Sb8Te (P-3m1) by r²SCAN+D4 → density 6.88 g/cm³, energy above competing phases 58 meV/atom, states at Fermi level 0.61 per eV per atom
Zn3(BO3)2 (P-1), neutral V_{O} defect by HSE → change of the net moment by a vacancy 0.00 μB
Rb2CaHgF6 (P21/c) by derived from HSE06, and from the study of self-trapping (r²SCAN, with the carrier's self-interaction removed), with any spin-orbit correction → calculated band gap, with any spin-orbit shift, less the depth of the self-trapped electron's level 2.17 eV
ZnAl2Se4 (Fd-3m), (310) surface by r²SCAN → surface energy 0.52 J/m2
C6H12P6O2N8Cl6 (P-1) by r²SCAN+rVV10 → volume 12.8 Å³/atom [observed: volume 13.02 Å³/atom (120 K, diffraction)]
Tb4Zr2N5 (C2/m), (131) surface by r²SCAN → work function 2.25 eV
Mn2AlB (P-6m2) by r²SCAN → volume 11.8 Å³/atom
NaCa14B5N15 (P4) by r²SCAN → formation energy -1.21 eV/atom
HgCd3O2F4 (Ibca) by r²SCAN+rVV10 → volume 15.1 Å³/atom
Ti2InAs2O (I4/mcm) by r²SCAN → formation energy -1.22 eV/atom
Na23AuSi12O36 (P1), (2-10) surface by r²SCAN → surface energy 0.45 J/m2
Ti2Co2GeTe (I-42d), (103) surface plane, NSP calculation by r²SCAN → surface energy 2.05 J/m2
NaZn2Ta2F15 (P2/c) by r²SCAN → volume 14.9 Å³/atom
CoSc2HfO6 (Ibca) by r²SCAN+U → volume 11.8 Å³/atom
Mg2SI2 (P-3c1), (01-11) surface plane by r²SCAN+rVV10 → surface energy 0.25 J/m2
HgSe (Pa-3) by r²SCAN+rVV10 → formation energy -0.18 eV/atom [observed: HgSe (F-43m): formation enthalpy -59.5 kJ/mol, or -0.308 eV/atom (298 K)]